Calculations on Y2Fe2AlSb [Amm2] with RPBE (remark: doubtful: it includes the strain energy of another functional's geometry) yield a formation energy of -0.3 eV per atom.
Calculations on Mn3Fe3Sn2N2 [P-4m2] ((100)-plane biaxial strain: +1.6%) with PET-OMat-S (machine-learned potential) yield an energy relative to the unstrained cell of 3.588 meV/atom and a mean in-plane stress, positive in tension of 2.971 GPa.
When unstrained HfO2 (monoclinic, P21/c) is measured, the smallest direct gap is 5.61 eV (powder, 300 K, diffuse reflectance). Calculations on baddeleyite-type hafnium(IV) oxide ((100)-plane biaxial strain: -1.5%) with PBE yield a calculated smallest direct gap of 4.014 eV.
With PBE, we obtain for a sheet of ordered Sn0.5Ge0.5Sb2Te4 (uniaxial strain of +2% parallel to the shortest primitive vector) a hole mass (harmonic mean over directions) of 0.431 m_e, an energy relative to the unstrained cell of 2.018 meV/atom and a uniaxial stress, positive in tension of 1.515 N/m.